As measured, unstrained SiO2 (P3121) has a volume of 12.62 Å³/atom (diffraction). When α-quartz silicon dioxide (P3221, #154) (+1.5% axial strain in the [0001] direction) is calculated with GAM, the cell volume per atom is 13.2 Å³ per atom.
We ran LDA on F8HgSr3 (Pm-3m, #221) and found that its average electron effective mass is 0.59 m0.
We ran PET-MAD-S 1.6 (machine-learned potential) on Cu2TaTi (P2/m, #10) (remark: without LO-TO splitting) and found that its maximum zone-center phonon frequency (no LO-TO splitting) is 241 cm⁻¹.
When Hf2RhCu3 (P4mm) (at 16 GPa) is calculated with WC, the calculated band gap is 0.00 eV.
We ran PBEsol on GeK2O4Zn (I-4, #82) and found that its enthalpy of formation is -1.75 eV per atom.
When AuLiMoSe4 (I-4, #82) is calculated with LDA (remark: without LO-TO splitting), the maximum zone-center phonon frequency (no LO-TO splitting) is 350 cm⁻¹.
When TiNiCuAl (F-43m) (+1% biaxial strain in the (001) plane) is calculated with HSE06, the calculated band gap is 0.00 eV.
We ran GFN1-xTB (tight binding) on ordered Sn0.375Ge0.625 (P-43m, #215) and found that its cell volume per atom is 27.1 Å³ per atom.